Computed values

ordered In0.2Ga0.8As in R3m by MACE-MPA-0 (machine-learned potential) -> C44 23.47 GPa
InGaSbBi in R3m by PET-MAD-S 1.6 (machine-learned potential) -> C44 20.10 GPa
Ag2Ti3TeP6O24 in R3 by MACE-MPA-0 (machine-learned potential) -> C44 41.87 GPa, Γ-point frequency of the computational cell's topmost phonon branch 1176 cm^-1, polycrystalline Poisson's ratio ν (Hill average) 0.288, polycrystalline longitudinal sound velocity 6.156 km s⁻¹, polycrystalline shear wave velocity 3.360 km s⁻¹, Debye temperature from elastic constants 465.8 K
Ni6PGa2 in P-62m by PET-OMat-S (machine-learned potential) -> C44 94.34 GPa, Γ-point frequency of the computational cell's topmost phonon branch 428.3 cm^-1
BaCuRuAs2 in I-4m2 by MACE-MPA-0 (machine-learned potential) -> C44 35.63 GPa, polycrystalline Poisson's ratio ν (Hill average) 0.308, polycrystalline longitudinal sound velocity 3.701 km s⁻¹, polycrystalline shear wave velocity 1.951 km s⁻¹, Debye temperature from elastic constants 233.5 K
ordered Sn0.25Ge0.125Si0.625 in R3m by MACE-MPA-0 (machine-learned potential) -> C44 27.66 GPa, polycrystalline Poisson's ratio ν (Hill average) 0.312, calculated Vickers hardness (empirical relation) 4.685 GPa
BiSbSe2Te in R3m by MACE-MPA-0+D3(BJ) (machine-learned potential) -> C44 19.31 GPa, polycrystalline Poisson's ratio ν (Hill average) 0.309
α-cristobalite SiO2 by r²SCAN -> C44 75.33 GPa; vs measured: C44 = 67.2 GPa (Brillouin scattering)
ordered PbS0.8Te0.2 in R-3m by PET-OMat-S (machine-learned potential) -> C44 38.76 GPa, polycrystalline Poisson's ratio ν (Hill average) 0.273, polycrystalline longitudinal sound velocity 3.276 km s⁻¹, polycrystalline shear wave velocity 1.830 km s⁻¹, Debye temperature from elastic constants 198.3 K
YAlO3 in R32 by MACE-MPA-0 (machine-learned potential) -> C44 68.88 GPa, Γ-point frequency of the computational cell's topmost phonon branch 676.2 cm^-1, polycrystalline Poisson's ratio ν (Hill average) 0.311, polycrystalline longitudinal sound velocity 7.679 km s⁻¹, polycrystalline shear wave velocity 4.024 km s⁻¹, Debye temperature from elastic constants 589.9 K; vs measured: YAlO3 (Pnma): longitudinal speed of sound = 8.127 km/s (isotropic value from measured K); YAlO3 (perovskite structure, Pnma): transverse speed of sound = 4.57 km/s (polycrystal)
chalcopyrite CdGeAs2 in I-42d by SevenNet-0 (machine-learned potential) -> C44 14.87 GPa, polycrystalline Poisson's ratio ν (Hill average) 0.385, polycrystalline longitudinal sound velocity 3.511 km s⁻¹, polycrystalline shear wave velocity 1.518 km s⁻¹, Debye temperature from elastic constants 171.4 K; vs measured: C44 = 43.2 GPa (single crystal), Poisson's ratio = 0.315, longitudinal speed of sound = 3.78 km/s, Debye temperature = 241 K (calorimetric, specific heat)
CoAgCu2 in P4/mmm by PET-OMat-S (machine-learned potential) -> C44 64.96 GPa, polycrystalline Poisson's ratio ν (Hill average) 0.346, polycrystalline longitudinal sound velocity 4.556 km s⁻¹, polycrystalline shear wave velocity 2.213 km s⁻¹, Debye temperature from elastic constants 313.8 K
Hf2Zr2CN3 in R3m by MACE-MPA-0 (machine-learned potential) -> C44 168.1 GPa, polycrystalline Poisson's ratio ν (Hill average) 0.256
Rb2NiO2 in I4/mmm by SevenNet-0+D3(BJ) (machine-learned potential) -> C44 6.68 GPa, polycrystalline Poisson's ratio ν (Hill average) 0.306, polycrystalline longitudinal sound velocity 3.238 km s⁻¹, polycrystalline shear wave velocity 1.711 km s⁻¹, Debye temperature from elastic constants 201.7 K
ordered W0.5Mo0.5N in P6_3/mmc by PET-MAD-S 1.6 (machine-learned potential) -> C44 192.0 GPa
ScIn2Al2N5 in R3m by SevenNet-0+D3(BJ) (machine-learned potential) -> C44 43.61 GPa, polycrystalline Poisson's ratio ν (Hill average) 0.336
HgZn4Se3Te2 in R3m by Stillinger-Weber (force field) -> C44 20.56 GPa
In4ScAlAs4N2 in P3m1 by PET-MAD-S 1.6 (machine-learned potential) -> C44 19.56 GPa, Γ-point frequency of the computational cell's topmost phonon branch 706.1 cm^-1, mixing energy relative to In4ScAlN6 and In4ScAlAs6 in the P3m1 structure 172.8 meV atom⁻¹
ZrTi2NbN4 in R3m by MACE-MPA-0 (machine-learned potential) -> C44 164.6 GPa, polycrystalline Poisson's ratio ν (Hill average) 0.295, polycrystalline longitudinal sound velocity 8.147 km s⁻¹, polycrystalline shear wave velocity 4.391 km s⁻¹, Debye temperature from elastic constants 664.8 K
ScCu2InO4 in P-3m1 by SevenNet-l3i5+D3(BJ) (machine-learned potential) -> C44 17.57 GPa
Ca2WMoO8 in I-4 by PET-OMat-S (machine-learned potential) -> C44 25.71 GPa
LiScNCl in R3m by GGA-PBEsol -> C44 20.63 GPa, polycrystalline Poisson's ratio ν (Hill average) 0.266, polycrystalline longitudinal sound velocity 6.409 km s⁻¹, polycrystalline shear wave velocity 3.619 km s⁻¹, Debye temperature from elastic constants 499.9 K
MgCdZnO3 in P3m1 by MACE-MPA-0 (machine-learned potential) -> C44 26.10 GPa
Li2TaNbO6 in R-3 by MACE-MPA-0+D3(BJ) (machine-learned potential) -> C44 106.7 GPa, polycrystalline Poisson's ratio ν (Hill average) 0.231, polycrystalline longitudinal sound velocity 6.827 km s⁻¹, polycrystalline shear wave velocity 4.040 km s⁻¹, Debye temperature from elastic constants 603.2 K
In5P2As2Sb in I-4m2 by LDA -> C44 36.44 GPa, polycrystalline Poisson's ratio ν (Hill average) 0.300, calculated Vickers hardness (empirical relation) 4.210 GPa, polycrystalline longitudinal sound velocity 4.222 km s⁻¹, polycrystalline shear wave velocity 2.257 km s⁻¹, Debye temperature from elastic constants 248.6 K
PdNi2 in P-3m1 by MEAM (force field) -> C44 64.17 GPa, polycrystalline Poisson's ratio ν (Hill average) 0.329, polycrystalline longitudinal sound velocity 5.343 km s⁻¹, polycrystalline shear wave velocity 2.695 km s⁻¹, Debye temperature from elastic constants 387.9 K
GeC3 in P-4m2 by GGA-PBEsol -> C44 267.0 GPa
TaVWN3 in P-6 by PET-OMat-S (machine-learned potential) -> C44 134.1 GPa, polycrystalline Poisson's ratio ν (Hill average) 0.309
RuNiSi4 in P4/mmm by MACE-MPA-0 (machine-learned potential) (remark: doubtful: it relaxed to a cell whose proportions differ from the given one's by over 8%) -> C44 39.34 GPa
defect chalcopyrite ZnIn2Se4 by PET-OMat-S+D3(BJ) (machine-learned potential) -> C44 26.89 GPa, polycrystalline Poisson's ratio ν (Hill average) 0.269, polycrystalline longitudinal sound velocity 3.303 km s⁻¹, polycrystalline shear wave velocity 1.857 km s⁻¹, Debye temperature from elastic constants 205.8 K
YScAlN3 in P3m1 by SevenNet-0 (machine-learned potential) -> C44 106.1 GPa
InAlO3 in R32 by MACE-MPA-0 (machine-learned potential) -> C44 79.93 GPa, polycrystalline Poisson's ratio ν (Hill average) 0.299